Simulation summary

When rhombohedral Ca2 Pd3 Sn2 (space group R3m) is calculated with HSE06, the calculated E$_{gap}$ is 0.00 eV.
When monoclinic B1 In2 N1 P2 (space group Cm) (-2.25% uniaxial deformation along [001], cell otherwise fixed) is calculated with PBEsol, the electronic DOS in a window of about ±0.2 eV centered on the Fermi energy is 0.054 states/eV per atom, the elastic strain energy is 4.581 meV atom⁻¹ and the uniaxial stress σ (positive in tension) is -3.955 GPa.
We ran PBEsol on orthorhombic Hf1 Sn2 (space group Cmcm) ((001)-plane biaxial strain: -2.25%) and found that its lowest zone-center optical phonon frequency (negative if imaginary) is 58.35 cm^-1.
When rhombohedral Cd4 S5 Te2 Zn3 (space group R3m) ((0001)-plane biaxial strain: -1%) is calculated with r2SCAN, the a is 4.078 Å, the c is 72.83 Å, the ρ is 5.040 g/cm3, the average nearest-neighbour interatomic distance is 2.478 Å, the minimum first-shell coordination distance d$_{min}$ of Cd is 2.502 Å and the longest Cd bond length in the first coordination shell is 2.797 Å.
When hexagonal B6 Hf2 Zr1 (space group P6/mmm) is calculated with WC, the formation energy per atom is -1.07 eV/atom.
When rhombohedral Ge1 Ni2 Y1 (space group R$\bar{3}$m) is calculated with SevenNet-l3i5 (machine-learned potential), the volume per atom is 16.8 A^3/atom.
When orthorhombic Ag1 Bi1 Na2 (space group Cmcm) is calculated with PET-OMAD-S+D3(BJ) (machine-learned potential), the K$_0$ is 30 GPa.
When trigonal Mo1 Nb1 Zr1 (space group P3m1) is calculated with r2SCAN+rVV10, the electronic DOS in a window of about ±0.2 eV centered on the Fermi energy is 0.992 states/eV per atom and the ⟨v$_F$⟩ is 4.206 10⁵ m/s.
We ran HSE06 on tetragonal Ga3 P1 Sb2 (space group I$\bar{4}$m2) and found that its calculated E$_{gap}$ is 0.86 eV.
We ran r2SCAN on monoclinic lanthanum disilicate (space group C2/m) (lattice parameters set to La$_2$Ti$_2$O$_7$ values) and found that its total (electronic + ionic) dielectric constant is 17.1.
When kesterite copper cadmium germanium sulfide is calculated with r2SCAN, the ρ is 4.605 g/cm3, the average nearest-neighbour interatomic distance is 2.305 Å, the a is 5.401 Å, the c is 10.89 Å and the Cd-site bond length averaged over the 4 nearest neighbours is 2.520 Å. Experiment gives Cu2CdGeS4 (orthorhombic, Pmn21) a density of 4.6067 g/cm³ (X-ray density).
We ran optB88-vdW on HfW2ZrSi4 (space group Pm) (remark: doubtful: it includes the strain energy of another functional's geometry) and found that its formation energy per atom is -0.32 eV/atom.
When tetragonal Al2 Fe3 In1 (space group P4/mmm) is calculated with LDA (remark: doubtful: it relaxed to a cell whose proportions differ from the given one's by over 8%), the total magnetic moment per atom is 0.34 μ_B/atom.
When tetragonal ordered BeS$_{0.5}$Se$_{0.5}$ (space group I$\bar{4}$2d) is calculated with LDA, the K$_0$ is 93 GPa.
When Ga2AlPAs2 (space group P3m1) (-0.75% biaxial strain in the (0001) plane) is calculated with evGW0@r2SCAN, the calculated E$_{gap}$ is 1.76 eV.
When PbGe2F6 (space group C2/m) is calculated with LAK, the electron band mass is 0.78 m_0.
When monoclinic Ba2 Cu2 Hf1 Se5 (space group C2/m) is calculated with WC (remark: doubtful: it includes the strain energy of another functional's geometry), the formation energy per atom is -1.35 eV/atom.
When In2Al2N3As (space group Pm) is calculated with PBEsol (remark: without LO-TO splitting), the highest phonon wavenumber at q = 0 (without LO–TO splitting) is 624 cm^-1.
We ran vdW-DF-C09 on cubic BaSnO3 (space group Pm-3m) and found that its volume per atom is 14.3 A^3/atom. In the lab, it shows a volume of 13.87 Å³/atom (diffraction).
When Ca4AuCu (space group I422) (+2% biaxial strain in the (001) plane, other dimensions held) is calculated with r2SCAN, the average nearest-neighbour interatomic distance is 3.176 Å, the minimum first-shell coordination distance d$_{min}$ of Cu is 3.176 Å and the longest Cu bond length in the first coordination shell is 3.333 Å.
When tetragonal Au1 Pt1 Ti1 (space group I4mm) is calculated with rev-vdW-DF2 (remark: doubtful: it includes the strain energy of another functional's geometry), the formation energy per atom is -0.73 eV/atom.
When cubic lanthanum monoxide (space group I$\bar{4}$3m) is calculated with r2SCAN+D4, the volume per atom is 25.9 A^3/atom.
We ran r2SCAN on cubic ordered W$_{0.375}$Mo$_{0.625}$ (space group Im$\bar{3}$m) and found that its formation energy per atom is 0.00 eV/atom.
We ran r2SCAN on tetragonal ordered Ga$_{0.5}$Al$_{0.5}$Bi (space group I$\bar{4}$2d) (remark: metallic, and in good metals electrons carry most of the heat; the lattice part leaves out scattering by electrons, so may be too high) and found that its lowest zone-center optical phonon frequency (negative if imaginary) is 40.00 cm^-1, its directionally averaged lattice thermal conductivity κ$_L$ at 300 K is 19.75 W m⁻¹ K⁻¹, its phonon thermal conductivity perpendicular to the c-axis at 300 K is 19.79 W m⁻¹ K⁻¹ and its orientation-averaged phonon thermal conductivity at 300 K for isotopically pure material is 19.82 W m⁻¹ K⁻¹.